With r2SCAN+rVV10, we obtain for SnPtS4 in P2/m, no. 10 a calculated Eg of 1.2 eV.

With PBEsol+DMFT, we obtain for Ir3Co4 in R3m, no. 160 (+1% uniaxial strain along [1-100]) a calculated Eg of 0.0 eV.

Measurements on CaTiO3 (Pnma) find a band gap of 3.51 eV (powder, 295 K, UV-vis). With HSE06, we obtain for tetragonal CaTiO3 in I4/mcm, no. 140 a calculated Eg of 3.8 eV.

With B3LYP, we obtain for Cd4ZnHgS6 in P1, no. 1 a calculated Eg of 2.2 eV.

With LDA, we obtain for CaNb2S6 in C2/m (-3% uniaxial strain along [100]) a calculated Eg of 0.9 eV.

Calculations on Ca5Ga4Ge in P4/mmm with HISS+SOC yield a calculated Eg of 0.0 eV.

With LDA, we obtain for In3GaP3As in Amm2, no. 38 (remark: doubtful: the gap is so narrow that the bands may be crossed or inverted) a calculated Eg of 0.0 eV.

Calculations on C6Al2Cl10N2S4 in P-1 (at 1 GPa) with r2SCAN+D3(BJ) yield a calculated Eg of 0.9 eV.